Ba₂TiGeO₆ in No. 225
functional: PBEsol
atomic volume: 12.2 Å3/atom

cinnabar (HgS) in P3221
functional: PBEsol
atomic volume: 23.3 Å3/atom
experimental value: volume 23.55 Å³/atom (diffraction)

Mg2PbZnSe4 in I-42m
functional: mBEEF
atomic volume: 28.3 Å3/atom

SrCaPd2Zn in Imm2
functional: PBEsol
atomic volume: 22.0 Å3/atom

Ti₄AgSiN₂ in No. 187
functional: r2SCAN
atomic volume: 12.9 Å3/atom

Pb₂GeSiO₈ in No. 12
functional: r2SCAN+rVV10
atomic volume: 11.0 Å3/atom

Ga₃BN₄ in No. 8
functional: PET-OMAD-S (machine-learned potential)
atomic volume: 9.9 Å3/atom

YPdAs in No. 187
functional: PBEsol
atomic volume: 19.6 Å3/atom

InGa₂AlN₂As₂ in No. 6, 4 GPa
functional: LDA
atomic volume: 16.3 Å3/atom

α-AgGaO₂, under uniaxial strain of +2% in the [112̄0] direction
functional: PBEsol
atomic volume: 12.0 Å3/atom
experimental value: unstrained AgGaO2 (Pna21): volume 13.59 Å³/atom (293 K, diffraction)

Cd₂AgAlTe₄ in No. 121
functional: PET-OMAD-S (machine-learned potential)
atomic volume: 32.1 Å3/atom

Zr2InN in P63/mmc
functional: r2SCAN+rVV10
atomic volume: 17.3 Å3/atom

Ga3NAs2 in P3m1, +2.4% biaxial strain in the (10-10) plane
functional: PBEsol
atomic volume: 19.3 Å3/atom

Hf2NiGa3 in R-3m
functional: SevenNet-0 (machine-learned potential)
atomic volume: 15.9 Å3/atom

Pd2PtSn in P4/mmm, -1.5% biaxial strain in the (001) plane
functional: r2SCAN
atomic volume: 15.9 Å3/atom

RbFeF₆ in No. 166
functional: HSE06
atomic volume: 16.3 Å3/atom

TiTaWAl in No. 216
functional: PBEsol
atomic volume: 16.1 Å3/atom

Ba₂AlNbO₆ in No. 123
functional: r2SCAN+rVV10
atomic volume: 12.8 Å3/atom

AuMgBi in No. 166
functional: PET-OMat-S (machine-learned potential)
atomic volume: 25.6 Å3/atom

In7NP6 in I-4m2
functional: r2SCAN
atomic volume: 24.0 Å3/atom

BeMgCd₂Te₄ in No. 111
functional: PBEsol
atomic volume: 30.5 Å3/atom

Ge2Si3C2 in R3m
functional: PBEsol
atomic volume: 14.7 Å3/atom

CO₂ in No. 136, 6 GPa
functional: PBEsol+D3
atomic volume: 10.5 Å3/atom
experimental value: CO2 (Pa-3) at ambient pressure: volume 14.82 Å³/atom (150 K, diffraction)

ScRu₆P₄ in No. 187
functional: r2SCAN
atomic volume: 13.6 Å3/atom

CsBH₄ in No. 216
functional: HSE06
atomic volume: 16.8 Å3/atom

InAl₅As₆ in No. 146
functional: HSE06
atomic volume: 23.7 Å3/atom

ZrNb₂CN₂ in No. 107
functional: PET-MAD-S 1.6 (machine-learned potential)
atomic volume: 11.6 Å3/atom

Mn₆Zn₂CN in No. 225
functional: MACE-MPA-0 (machine-learned potential)
atomic volume: 11.6 Å3/atom

Sr₃VBiO₈ in No. 160
functional: PBEsol
atomic volume: 15.3 Å3/atom

PtAl in No. 129
functional: r2SCAN
atomic volume: 14.8 Å3/atom

BaSr₂Pb₃Se₅S in No. 1
functional: r2SCAN
atomic volume: 30.8 Å3/atom

YCuAl5 in P4/mmm
functional: SevenNet-l3i5 (machine-learned potential)
atomic volume: 18.1 Å3/atom